First-principles data

At the HSE06 with spin-orbit coupling level, Mg2SnSiP4 (I-4) shows a computed energy band gap of 2.33 eV. According to r²SCANh, Zn8SbO5(BO3)2(OH)3 (#5) has a computed energy band gap of 1.58 eV. According to HSE06, Mg2ZnTe3 (Cc) has a computed energy band gap of 2.93 eV. At the r²SCAN level, monoclinic GaAlO3 (#12) shows a computed energy band gap of 3.99 eV. When GaAlO3 (alloy, R-3c) is measured, the band gap is 6.45 eV (film, XPS energy-loss onset). At the HSE06 level, La2Hf3O9 (#12) shows a computed energy band gap of 5.21 eV. At the HSE06 level, Ge2As2Se5 (#164) shows a computed energy band gap of 0.60 eV. At the HSE06 with spin-orbit coupling level, Ba2Sn(AsO4)2 (#166) shows a computed energy band gap of 4.52 eV. According to r²SCAN, YGaO3 (#148) has a computed energy band gap of 4.74 eV. According to HSE06, cadmium(II) sulfide (#186) has a computed energy band gap of 2.16 eV. When CdS (phase not stated) is measured, the band gap is 2.5 eV (macroscopic crystal). At the DD-RSH-CAM with spin-orbit coupling level, Sr3TeO6 (P21/c) shows a computed energy band gap of 7.02 eV. At the HSE06 level, CuInSnS4 (#74) shows a computed energy band gap of 1.31 eV. Experimentally, CuInSnS4 (alloy, Fd-3m) has a band gap of 1.58 eV (80 K, photoluminescence). At the HSE06 level, Sc3AgN (C2/c) shows a computed energy band gap of 0.00 eV. According to G0W0 with spin-orbit coupling, Sr5Bi3N (#140) has a computed energy band gap of 1.01 eV. At the r²SCAN+U level, Ba(VO)2(PO4)2 (Cc) shows a computed energy band gap of 2.34 eV. At the r²SCANh level, Bi7Ga16NbS32 (#79) shows a computed energy band gap of 1.89 eV. At the HSE06 level, KPrPdO3 (#12) (remark: 4f levels left out) shows a computed energy band gap of 2.33 eV. At the DD-r²SCANH with spin-orbit coupling level, Sr24Sn3SiO32 (Pm-3m) shows a computed energy band gap of 4.75 eV. At the HSE06 level, Ag2HgSiO4 (#42) shows a computed energy band gap of 1.05 eV. At the r²SCANh level, Cu8TlAl27As18Se18 (#6) (non-spin-polarized) shows a computed energy band gap of 1.69 eV. According to HSE06, TiV2O4 (#227) has a computed energy band gap of 1.95 eV. At the r²SCAN level, sodium orthotitanate (#63) shows a computed energy band gap of 3.90 eV. According to r²SCAN, fcc iridium (#225) has a computed energy band gap of 0.00 eV. In experiments on Ir (Fm-3m), the band gap is 0 eV (a metal, no gap). At the DD-r²SCANH with spin-orbit coupling level, AgZn2AlO4 (#121) shows a computed energy band gap of 2.83 eV. According to HSE06, Sr3Ga2O6 (#166) has a computed energy band gap of 4.42 eV.